First-principles data

compound; symmetry; case; method; remark; result; experiment
Ag1 Au1 Li6 O2; No. 187; -; DFT-r2SCAN; -; mean atomic volume 15.0 Å³/atom; -
Al8 Ti3 Y1; No. 160; -; MACE-MPA-0 (machine-learned potential); -; lowest zone-centre optic mode frequency (negative when imaginary) 71.03 cm^-1; -
Cu2 Na4 P1 Sb1; No. 38; -; PET-OMat-S (machine-learned potential); -; "G_Hill 15.17 GPa; Hill-averaged Young's modulus 38.73 GPa; Voigt-Reuss-Hill Poisson ratio ν_VRH 0.276; polycrystalline longitudinal sound velocity 3.774 km/s; shear sound speed (polycrystalline) 2.098 km/s; Debye temperature derived from elastic moduli 246.8 K"; -
Co1 N1; No. 216; uniaxial [110] strain of -3%; DFT-HSE06; -; mean atomic volume 9.2 Å³/atom; -
RhNiHg2; P4/mmm; -; DFT-HSE06; -; calculated band gap 0.00 eV; -
Ag1 Al1 S2; No. 156; -; RPA@r²SCAN; -; formation energy per atom -0.97 eV per atom; -
Br1 Fr2 I3 In2; No. 6; -; DFT-PBEsol; -; mean atomic volume 46.7 Å³/atom; -
As4 Hg1 Sn2 Zn1; No. 82; -; DFT-PBEsol; -; mean atomic volume 26.5 Å³/atom; -
Cl7 Rb1 Sc2; No. 65; -; DFT-r2SCAN; -; effective mass of electrons 1.39 m_0; -
Co1 Eu1 Fe1 P2; No. 119; -; DFT-PBEsol; without LO-TO splitting; highest optical phonon frequency at Γ 418 cm^-1; -
PdTe; R3m; -; MACE-MPA-0 (machine-learned potential); -; mean atomic volume 23.3 Å³/atom; PdTe (P63/mmc): volume 21.17 Å³/atom (diffraction)
Cl8 Cu1 Pd1 Sr2; No. 69; -; PBEsol+SOC; not the ground state; net magnetization 0.08 μ_B/atom; -
Mo1 O3; No. 9; -; DFT-HSE06; doubtful; calculated band gap 3.60 eV; Mo1 O3 (Pnma): band gap 2.9 eV (crystalline)
Ag2 Cd1 Se1 Si1 Te3; No. 8; -3.6% biaxial strain in (100), no Poisson relaxation; PET-OMat-S (machine-learned potential); -; "strain energy 23.03 meV/atom; average of the two in-plane principal stresses (tension taken as positive) -3.349 GPa"; -
Ga1 N7 Sc6; No. 148; -; DFT-PBEsol; -; "lowest zone-centre optic mode frequency (negative when imaginary) 132.8 cm^-1; orientationally averaged electronic relative permittivity εr,∞ 10.95; orientation-averaged phonon thermal conductivity at 300 K 7.714 W/m-K; lattice thermal conductivity κ⊥ (normal to c) at 300 K 7.614 W/m-K; phonon thermal conductivity along the c-axis at 300 K 7.915 W/m-K; orientation-averaged phonon thermal conductivity at 300 K for isotopically pure material 7.724 W/m-K"; -
Bi2 Ca1 Zn2; No. 12; -; HSE12s; -; mean atomic volume 27.9 Å³/atom; -
Al4 Ir1 Ti1; No. 65; -; r²SCAN+SOC; -; mean atomic volume 18.3 Å³/atom; -
wurtzite-kesterite Cu₂ZnSiS₄; -; +1.5% biaxial strain in (001), no Poisson relaxation; DFT-r2SCAN; -; ε(0) 9.0; -
Ca1 Co2 Ge1 Si1; No. 107; -; DFT-HSE06; -; "second-order elastic constant C33 158.4 GPa; second-order elastic constant C44 82.38 GPa; Voigt-Reuss-Hill Poisson ratio ν_VRH 0.196; polycrystalline longitudinal sound velocity 6.312 km/s; shear sound speed (polycrystalline) 3.881 km/s; Debye temperature derived from elastic moduli 514.3 K"; -
Au1 Rb1 S1; No. 187; -; DFT-HSE06; -; calculated band gap 0.00 eV; -
Ag2 Ba1 Sr1 Zn2; No. 164; -; DFT (LDA); doubtful; N(E) within ~0.2 eV of EF 0.607 states/eV per atom; -
Ag2 F2 Pb2 Se1 Te1; No. 99; -; PET-MAD-S 1.6 (machine-learned potential); -; bulk elastic modulus 55 GPa; -
Ba1 Cd1 In3; No. 119; uniaxial [100] strain of -1%; HISS; -; mean atomic volume 29.0 Å³/atom; -
Ge1 Mo2 Si1 Ta2; No. 99; -; AM05; -; N(E) within ~0.2 eV of EF 0.731 states/eV per atom; -